DFT results

Q: What does HSE give for calcium gadolinium oxoborate in Cm?
A: The compression modulus is 104 GPa.

Task: estimate the SCAN result for titanium aluminium carbide 312 in P63/mmc.
Answer: compression modulus 168 GPa
In experiments on it, the bulk modulus is 156 GPa (MAX phase).

Task: estimate the AM05 result for phenacite (beryllium orthosilicate).
Answer: compression modulus 178 GPa
Experiment gives Be2SiO4 (R-3) a bulk modulus of 212.8 GPa (isotropic average of measured elastic constants).

Q: What does SCAN give for orthorhombic BeSiN2 in Pna21?
A: The compression modulus is 237 GPa.

Q: What does HSE06+D3 give for CaWO4 in I41/a?
A: The compression modulus is 86 GPa.
When it is measured, the bulk modulus is 78 GPa.

Q: What does OFR2 give for Cr3C2 in Pnma?
A: The compression modulus is 334 GPa.
Experiment gives Cr3C2 (Pnma) a bulk modulus of 319 GPa (polycrystal, ultrasonic interferometry).

Task: estimate the r2SCAN, Reuss's bound at 300 K result for hcp Gd in P63/mmc.
Answer: compression modulus 37 GPa
In experiments on it, the bulk modulus is 38.3 GPa (measurement temperature between 1 and 300 K).

Q: What does r2SCAN+U+rVV10, Reuss's bound, as under hydrostatic pressure give for chromium(III) oxide chloride in Pmmn?
A: The compression modulus is 32 GPa.
Experimentally, it has a bulk modulus of 29 GPa (orthorhombic FeOCl-type layered ambient phase, single crystal, single-crystal x-ray diffraction in diamond anvil cell).

Task: estimate the SCAN, Reuss's bound, as under hydrostatic pressure result for alpha-diarsenic tritelluride in C2/m.
Answer: compression modulus 17 GPa
In the lab, it shows a bulk modulus of 24 GPa (powder, high-pressure X-ray diffraction).

Q: What does MS2 give for portlandite (calcium dihydroxide)?
A: The compression modulus is 35 GPa.
As measured, it has a bulk modulus of 31.6 GPa (single crystal, Brillouin scattering).

Task: estimate the PBE+U, Reuss's bound, as under hydrostatic pressure result for tetragonal zircon BiVO4 in I41/amd.
Answer: compression modulus 103 GPa
When BiVO4 (C2/c) is measured, the bulk modulus is 150 GPa.

Q: What does GGA-PBE give for filled skutterudite Ru4CeSb12?
A: The compression modulus is 95 GPa.
When it is measured, the bulk modulus is 96.6 GPa (filled skutterudite, single crystal, 4.2 K, ultrasonic phase comparison).

Task: estimate the AM05, Reuss's bound, as under hydrostatic pressure result for hedenbergite (FeCaSi2O6).
Answer: compression modulus 106 GPa
As measured, it has a bulk modulus of 117 GPa (hedenbergite, single crystal, 298 K, X-ray diffraction).

Task: estimate the BLYP result for GdB6 in Pm-3m.
Answer: compression modulus 160 GPa
In experiments on it, the bulk modulus is 190 GPa (single crystal, 298 K, X-ray compression).

Task: estimate the BEEF-vdW result for szomolnokite (FeSO4·H2O) in C2/c.
Answer: compression modulus 45 GPa
When FeSO4·H2O (C2/c) is measured, the bulk modulus is 45 GPa (high-pressure diffraction).

Q: What does vdW-DF2 give for tetragonal silver gallium disulfide?
A: The compression modulus is 50 GPa.
Experimentally, AgGaS2 (I-42d) has a bulk modulus of 72.2 GPa (average of published measurements).

Q: What does BEEF-vdW give for wurtzite cadmium(II) selenide in P63mc?
A: The compression modulus is 41 GPa.
When it is measured, the bulk modulus is 53 GPa.

Q: What does vdW-DF3-opt2 give for caesium tetrachloromercurate in Pnma?
A: The compression modulus is 13 GPa.

Task: estimate the LAK result for α-Ti in P63/mmc.
Answer: compression modulus 117 GPa
As measured, it has a bulk modulus of 107 GPa (hcp, polycrystal).

Task: estimate the vdW-DF2 result for beryllium telluride in F-43m.
Answer: compression modulus 51 GPa
As measured, it has a bulk modulus of 66.8 GPa.

Task: estimate the r2SCAN+D3 result for chalcopyrite zinc germanium diarsenide.
Answer: compression modulus 73 GPa

Q: What does r2SCAN+rVV10 give for fluorite-type strontium difluoride?
A: The compression modulus is 78 GPa.
As measured, it has a bulk modulus of 69.1 GPa (isothermal, piston-cylinder compression).

Q: What does PET-OMat, Reuss's bound at 300 K, on a structure that the potential relaxed and DFT didn't give for hcp technetium?
A: The compression modulus is 270 GPa.
Measurements on it find a bulk modulus of 281 GPa (hcp, polycrystal, 298 K).

Task: estimate the LDA result for chromium germanium carbide MAX phase.
Answer: compression modulus 235 GPa
In the lab, it shows a bulk modulus of 182 GPa (MAX phase).

Q: What does BLYP give for V4GaS8 in F-43m?
A: The compression modulus is 58 GPa.
Experiment gives it a bulk modulus of 116.3 GPa (single crystal, 295 K, single-crystal synchrotron X-ray diffraction in a diamond anvil cell).

Q: What does HSE give for Cr in Im-3m?
A: The compression modulus is 89 GPa.
In the lab, it shows a bulk modulus of 162.79 GPa (298 K).

Q: What does rev-vdW-DF2, under hydrostatic pressure give for ilmenite iron titanium trioxide in R-3?
A: The compression modulus is 191 GPa.
Experimentally, it has a bulk modulus of 181 GPa (powder, synchrotron X-ray diffraction in a multi-anvil press).

Task: estimate the r²SCAN result for wolframite-type MgWO4 in P2/c.
Answer: compression modulus 153 GPa
Experimentally, MgWO4 (P2/c) has a bulk modulus of 160 GPa (wolframite, powder, high-pressure x-ray diffraction).

Task: estimate the HSE06+D3 result for AlNb4C3 MAX phase.
Answer: compression modulus 258 GPa

Task: estimate the vdW-DF-cx result for eitelite Na2MgC2O6.
Answer: compression modulus 68 GPa
When it is measured, the bulk modulus is 71.1 GPa (single crystal, synchrotron single-crystal XRD in a diamond-anvil cell to 13.7 GPa).

Task: estimate the AM05 result for helvine (Mn4Be3Si3O12S).
Answer: compression modulus 114 GPa
Experiment gives it a bulk modulus of 111 GPa (helvite, single crystal, single-crystal compression).

Task: estimate the r²SCAN result for B32 InLi.
Answer: compression modulus 37 GPa
As measured, it has a bulk modulus of 39 GPa (NaTl type).